DFT results

1. Cl2 O1 S1 in P2₁/c, pressurized to 1 GPa: HSE06+D3 maximum first-shell bond length around oxygen 1.430 Å, ΔV/V0 -12.42 %
2. Hg1 P2 in P6₃/mmc: HSE06+D3 a-axis length 3.247 Å, cell length c 14.87 Å, density 6.422 g/cm³, mean distance to the closest neighbouring atom 2.571 Å, shortest Hg–X distance (X in the first shell) 3.247 Å, maximum first-shell bond length around mercury 3.632 Å
3. Na6 O7 Si2 in P2/c: GGA-PBEsol calculated direct gap Eg,dir 3.340 eV
4. CsNiO2 in Cmcm, no spin: HSE06 hybrid DFT calculated band gap 0.00 eV
5. Mn3 Ni5 in R3̄m, pressurized to 2.5 GPa: r2SCAN meta-GGA (remark: doubtful: it relaxed to a cell whose proportions differ from the given one's by over 8%) volume 11.8 Å³/atom
6. Br4 Fr3 K1 in Cmmm, [010] axis strained by +3%, remaining dimensions unchanged: HSE06 hybrid DFT calculated band gap 4.85 eV
7. BaFe2P4O14 in C2/c: HLE17 (remark: not the ground state) largest atomic spin magnetic moment 4.132 Bohr magnetons
8. La3Zn2Ga4 in C2/m: GGA-PBEsol DOS near EF (about ±0.2 eV) 0.653 states/eV per atom
9. Hf2 S5 Ta1 Te1 in P3m1: DFT-LDA calculated band gap 0.00 eV
10. Mg2 O4 Sn1 in C2/m, uniaxial strain ∥ [100]: -0.75%: GGA-PBEsol (remark: doubtful) hole effective mass mh* harmonically averaged over directions 3.097 m_0
11. CH₃N₃O₂Se in P1̄, biaxially strained by +1.6% in the (010) plane, cell otherwise fixed: mBEEF calculated direct gap Eg,dir 4.165 eV
12. TiFe4Ir in F-43m: HSE06 hybrid DFT (remark: doubtful) magnetic moment 1.85 Bohr magnetons per atom
13. Bi3 O9 Ru2 Sc1 in C2/m, pressurized to 20 GPa: r2SCAN+rVV10 magnetic moment 0.14 Bohr magnetons per atom
14. C₁₈H₁₅ClF₃NO in P1: r2SCAN+rVV10 (remark: doubtful: it includes the strain energy of another functional's geometry) formation energy -0.30 eV per atom
15. In1 Nb1 O8 P2 in C2/m: r2SCAN+rVV10 volume 15.0 Å³/atom
16. Mn4 Ti1 W1 in P3̄m1: r2SCAN meta-GGA density 10.21 g/cm³, mean distance to the closest neighbouring atom 2.442 Å, a-axis length 4.689 Å, cell length c 7.711 Å, average of the 16 shortest interatomic distances from the Ti site 2.785 Å
17. HfZr2NiSi4 in Pm, -2.25% biaxial strain in the (010) plane: r2SCAN meta-GGA maximum first-shell bond length around silicon 3.108 Å, relative change in the (010) interplanar spacing 1.978 %
18. ordered PbS₀.₆₂₅Se₀.₃₇₅ in Cm, 42% unlike-species pairs, Cm ordering: DFT-LDA calculated direct gap Eg,dir 0.335 eV
19. Ge2 Nb1 Ta2 Zr1 in P4mm: PET-OMat-S (machine-learned potential) bulk modulus 161 GPa
20. Br5 Cs2 O1 Ta1 in I4mm: HSE06 hybrid DFT electron band mass 1.40 m_0
21. La1 Mn2 N1 Si2 in Cmmm: PET-OMat-S (machine-learned potential) polycrystalline shear modulus in the Voigt-Reuss-Hill approximation 105.1 GPa, Young's modulus (Voigt–Reuss–Hill average) 247.8 GPa, highest zone-center phonon frequency of the computed cell 592.8 1/cm, Voigt-Reuss-Hill Poisson ratio ν_VRH 0.179, polycrystalline longitudinal elastic wave velocity vl 6.513 km s⁻¹, aggregate shear-wave velocity VS 4.071 km s⁻¹
22. wurtzite BeO in P6₃mc, uniaxial strain ∥ [11̄00]: -1.2%: HSE06 hybrid DFT volume 6.8 Å³/atom [observed: unstrained BeO (P63mc): volume 6.90 Å³/atom (diffraction)]
23. Au1 F6 Ni1 in P3̄: GGA-PBEsol DOS near EF (about ±0.4 eV) 0.415 states/eV per atom, spin polarization near the Fermi level -24.29 %, largest atomic spin magnetic moment 1.265 Bohr magnetons, E − E(R3̄ ordering) -6.617 meV per atom
24. Zr2VS2Se4 in P3m1: r2SCAN meta-GGA calculated band gap 0.00 eV
25. hexagonal ZrO in P-62m, +1.5% biaxial strain in the (0001) plane: PET-MAD-S 1.6 (machine-learned potential) volume 13.2 Å³/atom [observed: unstrained ZrO (Fm-3m): volume 12.33 Å³/atom (diffraction)]
26. TiSn3SSe7 in P3m1: PET-MAD-S 1.6+D3(BJ) (machine-learned potential) single-crystal elastic constant C44 9.13 GPa, Voigt-Reuss-Hill Poisson ratio ν_VRH 0.271
27. Hg3 Ir2 Sc3 in P6̄2m: r2SCAN meta-GGA bulk modulus 112 GPa
28. HfCo4Ge6 in I-42m, +1% uniaxial strain along [110]: vdW-DF2 DOS near EF (about ±0.4 eV) 0.526 states/eV per atom
29. MoSeTe in Pm: r2SCAN+D3(BJ) volume 23.3 Å³/atom
30. infinite-layer GdNiO₂: GGA-PBEsol softest optical mode frequency at q = 0 (negative if unstable) 91.74 1/cm
31. C3 Ge5 Si4 in Pm, shear strain of +1.8% between the [001] and [010] directions: r2SCAN meta-GGA DOS near EF (about ±0.4 eV) 0.069 states/eV per atom, strain energy 1.243 meV per atom, shear stress 1.354 GPa
32. Cl1 N1 Sr2 in Fd3̄m: HSE06 hybrid DFT calculated direct gap Eg,dir 2.354 eV